Computed values

AsGa2In2P3 in Pm by LDA → cell volume per atom 22.8 Å3/atom
Ba2MgS3 in P-3m1 by PBEsol → cell volume per atom 26.5 Å3/atom
ordered Hf0.75Zr0.25O2 in P-4m2 by PBEsol → cell volume per atom 11.0 Å3/atom
Au2GaTi in Fm-3m by LDA → cell volume per atom 15.9 Å3/atom
AsB6N5 in Pmm2 by GFN1-xTB (tight binding) → cell volume per atom 7.0 Å3/atom
Al2In4P3Sb3 in P3m1 by r2SCAN+D3(BJ) → cell volume per atom 28.0 Å3/atom
SSnY2 in R-3m by PET-OMAD-S (machine-learned potential) → cell volume per atom 23.8 Å3/atom
ordered Mg0.5Zn0.5Se in P-4m2 by PBEsol → cell volume per atom 24.2 Å3/atom
Ac2Lu2S5Te in Amm2 by HSE06 → cell volume per atom 26.4 Å3/atom
BeCd2S3 in P-3m1 by MACE-MPA-0+D3(BJ) (machine-learned potential) → cell volume per atom 17.2 Å3/atom
In5P2As3 in I-4m2 by GFN1-xTB (tight binding) → cell volume per atom 27.4 Å3/atom
kesterite CZTS by r2SCAN → cell volume per atom 19.8 Å3/atom; vs observed: volume 20.02 Å³/atom (293 K, diffraction)
AtO6RbSr2 in R-3 by PBEsol → cell volume per atom 17.5 Å3/atom
CS2 in R-3c, at 4 GPa by LDA → cell volume per atom 18.3 Å3/atom
AlAs3GaIn in P3m1, -3% strain applied along the [0001] axis by GFN1-xTB (tight binding) → cell volume per atom 23.6 Å3/atom
BaBiCaSn in Pmmm by r2SCAN+SOC → cell volume per atom 34.2 Å3/atom